According to r2SCAN meta-GGA, the Cd_Al defect (14-fold site) in PtNi2Al3 (P4/mmm, #123) (1 of 12 replaced) (remark: doubtful) has an energy of substitution of 1.64 eV.

According to HSE06 hybrid DFT, a (110) slab of La3Cu (P4/mmm, #123) (d_slab = 5.1 Å) (remark: doubtful: it includes the strain energy of another functional's geometry) has a specific surface energy of 0.67 J/m2.

At the SevenNet-0 (machine-learned potential) level, SrLaPd2As2 (P-3m1, #164) shows a Hill shear modulus of 21.21 GPa, a VRH Young's modulus of 57.77 GPa, an elastic stiffness coefficient c11 of 123.3 GPa, an elastic stiffness coefficient c12 of 81.08 GPa, an elastic stiffness coefficient c13 of 46.01 GPa and an elastic stiffness coefficient c33 of 74.52 GPa.

At the MS1 level, the Sb_P defect (3-fold site) in MgP2 (Cmce, #64) (1 of 48 replaced) (remark: doubtful: it includes the strain energy of another functional's geometry) shows an energy of substitution of 1.12 eV.

According to HSE06+D3, a freestanding sheet of ordered HfS0.2Se1.6Te0.2 (Cm, #8) (1-layer) has a calculated bandgap energy of 1.18 eV.

According to HSEsol, a (100) slab of Pt2Pd8Bi (C2/m, #12) (d_slab = 20.7 Å) has a near-Fermi-level density of states (DOS, window half-width ≈ 0.2 eV) of 0.675 states/eV per atom.

At the r2SCAN meta-GGA level, ordered In0.5Ga0.5Sb (Pmc21, #26) shows an a of 4.463 angstrom, a b lattice parameter of 7.751 angstrom, a length of lattice vector c of 7.375 angstrom, a mass per unit volume of 5.572 g/cm^3, a mean distance to the closest neighbouring atom of 2.700 angstrom and a minimum atomic pair distance r_min of 2.652 angstrom.

According to HSE06 hybrid DFT, the (110) surface of MgNi2H3 (Cmce) (6.0 Å film) has a WF of 4.25 eV.

At the B3LYP level, the Si_Mo defect in barium molybdate(VI) (C2/c, #15) (1 of 4 replaced) shows a calculated max. energy gap near EF of 3.127 eV, a calculated ε(lowest unoccupied) − ε(highest occupied) of 2.305 eV, a net μ_spin per cell of 2 Bohr magnetons and a largest on-site spin moment of 0.470 Bohr magnetons. In experiments on undoped BaMoO4 (scheelite, I41/a), the optical gap is 4.47 eV (powder, ball-milled 30 min at 850 rpm, crystallite size 27 nm, UV-Vis absorption).

At the r2SCAN+rVV10+SOC level, a (010) slab of VWMo2Si8 (Cmm2, #35) (d_slab = 11.7 Å) shows a WF of 4.55 eV.

According to r2SCAN meta-GGA, the (11-20) surface of RhPd (P3m1) (6.8 Å film) has a specific surface energy of 2.09 J/m2.

At the GGA-PBEsol level, SrSnH6 (R-3, #148) shows a median optical transition energy of 5.231 eV.

According to GGA-PBEsol, a neutral F interstitial in Sr3GeN3 (R-3) (28-atom cell) has a calculated max. energy gap near EF of 0.542 eV and a calculated ε(lowest unoccupied) − ε(highest occupied) of 0.000 eV.

According to r2SCAN meta-GGA, manganese disilicide (I4/mmm, #139) (remark: without LO-TO splitting) has a highest Γ-point phonon frequency of 511 1/cm.

According to HSE12s, a (100) slab of Li4OBr2 (I4/mmm, #139) (d_slab = 5.8 Å) has a calculated bandgap energy of 4.88 eV.

According to r2SCAN meta-GGA, the (11-20) surface of Co4ZnGa3 (R-3m) (4.0 Å film) has a calculated bandgap energy of 0.00 eV.

At the GGA-PBEsol level, Ba3SrAu4Sn2 (C2) shows a near-Fermi-level density of states (DOS, window half-width ≈ 0.4 eV) of 0.422 states/eV per atom and an E_mix (ref. Ba2Au2Sn and Sr2Au2Sn, both Immm) of 5.397 meV per atom.

At the r2SCAN meta-GGA level, Ti4VCrN6 (C2/m, #12) shows a near-Fermi-level density of states (DOS, window half-width ≈ 0.4 eV) of 0.435 states/eV per atom, a spin polarization near the Fermi level of 12.06 % and a largest on-site spin moment of 2.404 Bohr magnetons.

At the HSE06 hybrid DFT level, Zr2CrTiMn2 (Cmcm) shows a cell volume per atom of 15.2 Å³ per atom.

According to PET-OMat-S (machine-learned potential), open-framework elemental silicon (Si24) has a bulk modulus K of 75 GPa. When Si (Cmcm) is measured, the bulk modulus is 91 GPa (powder, synchrotron X-ray diffraction in a diamond anvil cell).

According to SCAN+rVV10, a (010) slab of MnAlSi (Pnma, #62) (d_slab = 9.1 Å) (remark: doubtful: it includes the strain energy of another functional's geometry) has a specific surface energy of 2.50 J/m2.

According to PET-MAD-S 1.6 (machine-learned potential), a (100) slab of ThPt2B2C (I4/mmm, #139) (d_slab = 7.6 Å) has a specific surface energy of 2.05 J/m2.

At the r2SCAN meta-GGA level, a neutral C vacancy in Nb3AlC (Cmcm) (30-atom cell) shows an average outward displacement of the defect's nearest neighbors of 0.000 angstrom and a displacement d_max of the most displaced host atom of 0.207 angstrom.

At the HSE06 hybrid DFT level, the neutral V_Se defect (next to 1 Cd and 3 Mg) in ordered Mg0.5Cd0.5Se0.75Te0.25 (Cm, #8) (supercell size: 32 atoms, reference: pure elements) shows a defect formation energy of 3.94 eV.

According to PET-OMat-S (machine-learned potential), a (11-20) slab of ordered GaP0.2As0.6Sb0.2 (R3m, #160) (d_slab = 4.0 Å) has a specific surface energy of 0.41 J/m2.

According to HSE06 hybrid DFT, the neutral Ir_Pt defect in W2Ir9Pt (P4/mmm, #123) (48 atoms/cell) has a near-Fermi-level density of states (DOS, window half-width ≈ 0.4 eV) of 0.464 states/eV per atom.

According to HSE06 hybrid DFT, a (001) film of Ba2LaO3 (about 12 Å thick (on the ordered crystal's own axes), with Sr for the outermost Ba) has a calculated bandgap energy of 0.00 eV.

According to r2SCAN meta-GGA, a neutral Al-on-As antisite (next to 4 Al) in InAl4P2As3 (I-4m2) (30-atom cell, from the pure elements) has a defect formation energy of 4.30 eV.

According to HISS, a (11-20) slab of MgZn2O3 (P-3m1, #164) (d_slab = 7.5 Å) has an electron affinity of 3.29 eV.

At the r2SCAN+rVV10 level, a freestanding sheet of ordered GeS0.25Se0.75 (P21/m, #11) (number of layers: 2) shows an electron affinity of 3.48 eV.

At the r2SCAN meta-GGA level, AgBC4N4 (P-43m) shows a cell volume per atom of 18.9 Å³ per atom.

According to HSE06 hybrid DFT, a thin film exposing the (010) face of Mg2PtAg3O6 (t_film ≈ 14 Å, surface ∥ parent {11-20}_hex, Sr replacing the outermost Mg) has a WF of 3.54 eV.